DFT results

Cr$_{2}$TeSeBr (Pnma)
functional: r²SCAN
ΔH$_{f}$: -0.7 eV atom⁻¹

CsGaF$_{4}$ (P4/mmm)
functional: PBE0
total magnetic moment per atom: 0.0 μB per atom

Ni$_{8}$Te (I4/mmm)
functional: r²SCAN+rVV10
ΔH$_{f}$: 0.1 eV atom⁻¹

Th2ZrS6 (P-62m)
functional: HSE
calculated E$_{g}$: 0.7 eV

CuNi$_{4}$O$_{5}$ (I4/m)
functional: r²SCAN+rVV10
mean atomic volume: 9 Å³/atom

Sb$_{2}$OCl$_{8}$ (C2/m)
functional: r²SCAN+D4
mass density: 2.88 g cm⁻³
E$_{compound}$ − E$_{competing}$ phases: 28 meV atom⁻¹

ottemannite tin sesquisulfide (Pnma), gap: HSE06, wavelength: 589, thickness: 500
functional: an independent-particle absorption spectrum (r²SCAN+rVV10, shifted to HSE06's gap)
calculated offset of the absorption edge above E$_{g}$: 0.15 eV
index of refraction at 589 nm: 3.34
birefringence at 589 nm: 0.289

Sr$_{2}$VTcO$_{6}$ (Cmmm)
functional: r²SCAN+U
mean atomic volume: 12 Å³/atom

ZnRhF6 (R-3)
functional: r²SCAN
mass density: 4.79 g cm⁻³
E$_{compound}$ − E$_{competing}$ phases: -46 meV atom⁻¹
energy of cohesion: 3.57 eV atom⁻¹

CrB-type ScGa
functional: GGA-PBE
shear elastic modulus: 42.6 GPa
Young's modulus (Y): 108 GPa

RbRuIO$_{6}$ (Imma)
functional: r²SCAN
ΔH$_{f}$: -0.9 eV atom⁻¹

Ni3PtGa4 (R3)
functional: r²SCAN
mean atomic volume: 13 Å³/atom

NaBaPdS$_{7}$ (C2/m), spin polarization neglected
functional: r²SCAN+rVV10
calculated direct band gap: 1.10 eV

Rb$_{4}$CuAuCl$_{8}$ (Cmmm)
functional: HSE
calculated E$_{g}$: 0.8 eV

LiAlS$_{2}$ (lithium aluminum disulfide) (Pna2$_{1}$)
functional: r²SCAN
ΔH$_{f}$: -1.5 eV atom⁻¹

Zr$_{3}$TaNi$_{2}$ (Fmm2)
functional: GGA-PBE
shear elastic modulus: 33 GPa
Young's modulus (Y): 93 GPa

FeNiAl$_{2}$ (Fm$\bar{3}$m)
functional: r²SCAN
total magnetic moment per atom: 0.0 μB per atom

SrCoIO$_{6}$ (P312)
functional: r²SCAN
mass density: 5.17 g cm⁻³
E$_{compound}$ − E$_{competing}$ phases: -60 meV atom⁻¹
energy of cohesion: 4.17 eV atom⁻¹

FeCoRhZn (F$\bar{4}$3m)
functional: r²SCAN
ΔH$_{f}$: -0.2 eV atom⁻¹

AgAl3S5 (P1)
functional: G0W0@r²SCAN
offset of the lowest direct bandgap above the fundamental bandgap in one-shot GW before excitonic corrections: 0.12 eV

BaAg2ZrSe4 (I222)
functional: r²SCAN
ΔH$_{f}$: -1.2 eV atom⁻¹

KGaS$_{2}$ (potassium thiogallate) (I$\bar{4}$2d)
functional: GGA-PBE
mean atomic volume: 26 Å³/atom

CaNi$_{2}$(BO$_{3}$)$_{2}$ (Pnnm)
functional: r²SCAN+U
calculated E$_{g}$: 3.7 eV

K$_{2}$VBr$_{4}$F$_{2}$ (I4/mmm)
functional: r²SCAN+U+rVV10
mass density: 3.48 g cm⁻³
E$_{compound}$ − E$_{competing}$ phases: 20 meV atom⁻¹

Na$_{2}$MnO$_{2}$ (P$\bar{1}$)
functional: r²SCAN
total magnetic moment per atom: 0.0 μB per atom

NbMnP (Pnma)
functional: r²SCAN
calculated E$_{g}$: 0.0 eV

Ga$_{2}$Al$_{4}$O$_{9}$ (P$\bar{3}$c1)
functional: r²SCAN, harmonic
r2SCAN-calculated lowest optical vibrational frequency at Γ (minus sign for imaginary modes): 118 cm-1
r2SCAN maximum zone-center phonon frequency without the nonanalytic correction: 820 cm-1
lowest cell-doubling phonon frequency (r2SCAN, negative if imaginary): 63 cm-1
most negative vibrational frequency with the r2SCAN meta-GGA (0 if all frequencies are real): 0 cm-1
r²SCAN maximum phonon frequency ω$_{max}$: 844 cm-1
r²SCAN mean phonon frequency: 462 cm-1

Ba$_{2}$(CN$_{2}$)Cl$_{2}$ (C2/m)
functional: r²SCAN+rVV10
shear elastic modulus: 12 GPa
Young's modulus (Y): 33 GPa

Th$_{2}$Pd$_{2}$Sn (Immm)
functional: r²SCAN
mass density: 11.12 g cm⁻³
E$_{compound}$ − E$_{competing}$ phases: 97 meV atom⁻¹
energy of cohesion: 5.47 eV atom⁻¹
total density of states (TDOS) at E$_{F}$: 0.64 per eV per atom

Y2CuSi3 (Pmm2)
functional: r²SCAN
ΔH$_{f}$: -0.8 eV atom⁻¹

2H-molybdenum ditelluride
functional: rev-vdW-DF2
ΔH$_{f}$: -0.3 eV atom⁻¹
lab value: MoTe2 (P21/m): formation enthalpy = -84 kJ/mol (powder, 298.15 K, quoted from O'Hare and Hope)

Cs$_{3}$NaSn$_{4}$ (C2/c)
functional: GGA-PBE
ΔH$_{f}$: -0.3 eV atom⁻¹